Calculations on a sheet of MoO3 (molybdic anhydride) with HSE06 hybrid DFT yield a theoretical energy gap of 3.22 eV.

With r2SCAN meta-GGA, we obtain for MoTaSnSe6 (space group P3m1, No. 156) a DOS near EF (about ±0.2 eV) of 0.365 states/eV per atom.

Calculations on KV4Mn3O12 (space group P1) with PBE+U yield a lattice parameter a of 6.490 angstrom, a b-axis lattice constant of 6.528 angstrom and a length of lattice vector c of 6.540 angstrom.

Calculations on BiP (bismuth monophosphide) (space group F-43m, No. 216) with DFT (PBE) yield a cell volume per atom of 34.8 Å3/atom.

With PET-OMat-S (machine-learned potential), we obtain for LaYO3 (lanthanum yttriate) (space group P3m1, No. 156) ((0001)-plane biaxial strain: -1.2%) an E_strain of 3.403 meV/atom and an average in-plane stress (tensile positive) of -3.042 GPa.

Calculations on NbSiC2 (space group P3m1) with DFT (PBEsol) yield a mass per unit volume of 4.962 g cm⁻³, a ⟨dNN⟩ of 1.957 angstrom, a lattice parameter a of 3.201 angstrom, a length of lattice vector c of 16.41 angstrom and an average of the 4 shortest interatomic distances from the Nb site of 2.065 angstrom.

Experiment gives ZrC (Fm-3m) a volume of 12.98 Å³/atom (298 K, diffraction). With DFT (PBE), we obtain for rock-salt zirconium(IV) carbide a cell volume per atom of 13.1 Å3/atom.

Calculations on Mn3RuTe8 (space group R-3, No. 148) with DFT (PBEsol) yield a DOS near EF (about ±0.4 eV) of 0.703 states/eV per atom, a spin polarisation of the electronic states near the Fermi level of -70.27 % and a largest single-site spin moment (m_max) of 1.373 μB.

Calculations on Al7Sn (space group P4/mmm, No. 123) with PET-OMAD-S (machine-learned potential) yield an E_f of 0.07 eV per atom.

With DFT (PBEsol), we obtain for NbGaCs4Cl12 (space group R-3m, No. 166) a mass per unit volume of 3.409 g cm⁻³, a ⟨dNN⟩ of 2.594 angstrom, a lattice parameter a of 7.287 angstrom, a length of lattice vector c of 35.59 angstrom and an average of the 6 shortest interatomic distances from the Nb site of 2.358 angstrom.

Calculations on V3TiO8 (space group Cm, No. 8) with DFT (PBEsol) yield a DOS near EF (about ±0.4 eV) of 0.425 states/eV per atom, a spin polarisation of the electronic states near the Fermi level of 84.63 % and a largest single-site spin moment (m_max) of 1.066 μB.

Calculations on Zn4CdSe5 (space group R3m, No. 160) with SevenNet-l3i5+D3(BJ) (machine-learned potential) yield a cell volume per atom of 23.8 Å3/atom.

Experimentally, SiC (4H, P63mc) at ambient pressure has a band gap of 3.26 eV (below 5 K). With GLLB-SC, we obtain for 4H-SiC (space group P63mc) (at 5 GPa) a theoretical energy gap of 3.64 eV.

Experimentally, Co (Fm-3m) has a C12 of 160 GPa (298 K) and a C44 of 92 GPa (298 K). Experimentally, Co (cubic close-packed (fcc), nanocrystalline, Fm-3m) has an ordered moment of 1.8 μB (film, 21.6 nm, for Co, 300 K, SQUID magnetometry). Calculations on fcc cobalt metal with PW91 yield an elastic stiffness c12 of 194.4 GPa, an elastic stiffness c44 of 151.8 GPa and a largest single-site spin moment (m_max) of 1.673 μB.

With DFT (PBEsol), we obtain for Cd5SeTe4 (space group R3m, No. 160) a cell volume per atom of 33.0 Å3/atom.

With PBE+U, we obtain for CoCr3Li3O8 (space group C2/m, No. 12) a net spin moment of 0.13 Bohr magnetons per atom.

Calculations on SiSn (space group R3m, No. 160) ((0001)-plane biaxial strain: -2%) with SCAN (remark: doubtful) yield an electron effective mass of 0.23 mₑ.

Calculations on HgZnTe2 (space group R3m) with PBE+D4 yield a cell volume per atom of 32.0 Å3/atom.

With DFT (PBEsol), we obtain for TaScSbP (space group P-6m2, No. 187) (+2.4% uniaxial strain parallel to [1-100]) a DOS near EF (about ±0.2 eV) of 0.396 states/eV per atom, an E_strain of 3.288 meV/atom and an applied uniaxial stress (σ > 0 for tension) of 2.376 GPa.

Calculations on Ga7Te10 (space group R32) with HSE06@PBE yield a theoretical energy gap of 1.60 eV.

With vdW-DF-C09, we obtain for Pt2SnTaTe8 (space group P2/m, No. 10) an E_f of -0.16 eV per atom.

With PET-OMat-S (machine-learned potential), we obtain for Ni3Co4VSi4 (space group Pm, No. 6) (remark: without LO-TO splitting) a maximum zone-center phonon frequency (no LO-TO splitting) of 428 1/cm.

Calculations on η-Hf3N2 (+1% uniaxial strain parallel to [0001]) with MACE-MPA-0 (machine-learned potential) yield a cell volume per atom of 14.0 Å3/atom.

With DFT (PBE), we obtain for a sheet of PtSe2 a lowest optical phonon frequency at Γ (imaginary shown as negative) of 170.5 1/cm.

Measurements on Co2Ta (α, MgZn2 type, P63/mmc) find a = 4.797, c = 7.827 Å (X-ray diffraction) and a density of 12.73 g/cm³ (X-ray density, X-ray diffraction). With DFT (PBE), we obtain for C14 Co2Ta (ferromagnetic) a lattice parameter a of 4.760 angstrom, a length of lattice vector c of 7.738 angstrom, a mass per unit volume of 13.07 g cm⁻³ and a ⟨dNN⟩ of 2.501 angstrom.

With MACE-MPA-0 (machine-learned potential), we obtain for a sheet of As4S3Se3 an E_f of -0.10 eV per atom.

With optB88-vdW, we obtain for TiPb2S4Se2 (space group P-3m1) a theoretical energy gap of 0.00 eV.

With SevenNet-0+D3(BJ) (machine-learned potential), we obtain for La2LuAlO6 (space group R-3) (remark: without LO-TO splitting) a maximum zone-center phonon frequency (no LO-TO splitting) of 701 1/cm.

With RPBE, we obtain for PdRuFe2 (space group Pmmm, No. 47) (using the Fe2CoPd cell parameters) a DOS near EF (about ±0.2 eV) of 1.095 states/eV per atom, a Fermi velocity averaged over the Fermi surface of 2.695 10⁵ m/s, a spin polarisation of the electronic states near the Fermi level of -14.95 % and a largest single-site spin moment (m_max) of 2.341 μB.

With WC, we obtain for Pt3Co3FeMn (space group R-3m, No. 166) a cell volume per atom of 12.9 Å3/atom.

Calculations on Cd4S3Se (space group Pmm2, No. 25) with DFT (PBEsol) yield a cell volume per atom of 25.6 Å3/atom.

With DFT (PBE), we obtain for rhombohedral barium metatitanate (space group R3m, No. 160) an E − E(P4mm) of -2.83 meV/atom.